At the hybrid DFT (HSE06) level, HgGeSe₂ [Pmn2₁] (+1.2% biaxial strain parallel to (001)) (remark: doubtful) shows a computed band gap of 1.04 eV. Measurements on unstrained Te (P3121) find a band gap of 0.33 eV (0 K). At the r2SCAN+D4 level, trigonal Te (uniaxial [11̄00] strain of -0.5%) shows a computed band gap of 0.32 eV. As measured, In0.75Ga0.25P (P63mc) has a band gap of 1.6 eV (nanostructure, 10 K, photoluminescence assigned to band-to-band emission). According to HSE06@PBE, ordered In₀.₇₅Ga₀.₂₅P [P4̄m2] (+0.8% biaxial strain parallel to (001)) has a computed band gap of 1.24 eV. At the DFT (r2SCAN) level, WMo [Cmme] (+2% biaxial strain in the (010) plane) shows a computed band gap of 0.00 eV. According to optB88-vdW, NbIr₂BiS₈ [Pmn2₁] (under biaxial strain of +2% in the (001) plane, other dimensions fixed) (remark: doubtful: the gap is so narrow that the bands may be crossed or inverted) has a computed band gap of 0.05 eV. According to DFT-LDA, Ta2S5 [C2/m] has a computed band gap of 0.00 eV. According to HSEsol, VZrHf₂O₈ [Cmmm] has a computed band gap of 2.52 eV. According to DFT (r2SCAN), tapiolite Ta₂FeO₆ (AFM, alternating (001) planes) has a computed band gap of 0.81 eV. Experiment gives unstrained RuSi (P213) a band gap of 0.26 eV (electrical transport). At the DFT (PBE) level, CsCl-type RuSi (+1% biaxial strain parallel to (001)) shows a computed band gap of 0.00 eV. At the DFT (PBEsol) level, HfTiCN [I4̄m2] shows a computed band gap of 0.00 eV. In the lab, unstrained ScNbO4 (monoclinic wolframite-type, P2/c) shows a band gap of 4.8 eV (powder, UV-vis diffuse reflectance). According to DFT (PBEsol), ScNbO4 [Cmmm] (+1.2% biaxial strain in the (010) plane) has a computed band gap of 1.98 eV. Measurements on Al0.25Ga0.75As (alloy, F-43m) find a band gap of 1.81 eV (film, 300 K, direct, reflectivity). According to GW (G₀W₀@PBE), luzonite-type Al₀.₂₅Ga₀.₇₅As has a computed band gap of 1.20 eV. At the DFT (r2SCAN) level, AlNbO4 [P-4m2] shows a computed band gap of 2.60 eV. At the DFT (PBEsol) level, BiCu₂ [P6₃/mmc] (6 GPa) shows a computed band gap of 0.00 eV. At the r2SCAN+D3(BJ) level, TlYO₃ [R32] shows a computed band gap of 1.54 eV. According to DFT (r2SCAN), spinel Ga₂ZnO₄ has a computed band gap of 3.24 eV. At the AM05 level, ordered Zr₀.₅Ti₀.₅Ge [Amm2] (uniaxial [100] strain of +0.75%) shows a computed band gap of 0.00 eV. At the PBE0 level, HfGe₃O₈ [P4̄2m] (in the unit cell of HfSn₃O₈) shows a computed band gap of 2.09 eV. As measured, SiO2 (quartz, P3121) has a band gap of 9.0 eV (approximate). At the DFT (PBEsol) level, SiO₂ [Pna2₁] shows a computed band gap of 5.62 eV. Experiment gives W0.5Mo0.5SSe (alloy, P63/mmc) an optical gap of 1.74 eV (nanostructure, UV-Vis absorbance). At the GFN1-xTB (tight binding) level, ordered W₀.₅Mo₀.₅SSe [P3m1] (shear strain of +2.4% between the [112̄0] and [0001] directions) shows a computed band gap of 0.90 eV. Experimentally, unstrained AlN (P63mc) has a band gap of 6.0 eV (direct). At the HSE06@PBE level, rock-salt AlN (under biaxial strain of -3% in the (001) plane, other dimensions fixed) shows a computed band gap of 6.12 eV. At the HSE06@PBE level, GeSi₅C₆ [P3m1] (uniaxial [112̄0] strain of -1.5%) shows a computed band gap of 2.43 eV. At the rSCAN level, PbBi [P4/mmm] shows a computed band gap of 0.00 eV. At the HSE06@PBE level, ZnCs₄Cl₆ [Im3̄m] shows a computed band gap of 5.27 eV.